r²SCAN gives orthorhombic HfPtGe (space group Pnma) a mean atomic volume of 16.7 Å³/atom. In experiments on SmCuO2 (R-3m), the volume is 16.51 Å³/atom (diffraction). r²SCAN gives delafossite SmCuO2 a mean atomic volume of 16.5 Å³/atom. r²SCAN gives NaLaGeS4 (space group P21) a mean atomic volume of 25.9 Å³/atom. r²SCAN predicts that tetragonal SrCa2Cd2 (space group P4/mbm) has a mean atomic volume of 33.7 Å³/atom. r2SCAN+rVV10 gives rhombohedral Li3Ag2B2 (space group R-3m) a mean atomic volume of 12.9 Å³/atom. r²SCAN predicts that tetragonal LaPdSi2P (space group I4mm) has a mean atomic volume of 18.2 Å³/atom. r²SCAN predicts that K2Au3In (space group Pmma) has a mean atomic volume of 27.6 Å³/atom. r²SCAN predicts that hexagonal HfIrGe (space group P-62m) has a mean atomic volume of 16.4 Å³/atom. r2SCAN+rVV10 gives LiScTe2 (space group R-3m) a mean atomic volume of 25.8 Å³/atom. r²SCAN gives Y14Al19B6 (space group P-3m1) a mean atomic volume of 19.0 Å³/atom. r²SCAN gives hexagonal Sr3CoN3 (space group P6_3/m) a mean atomic volume of 18.9 Å³/atom. r2SCAN+rVV10 predicts that RbTaPdAs2 (space group P3m1) has a mean atomic volume of 25.1 Å³/atom.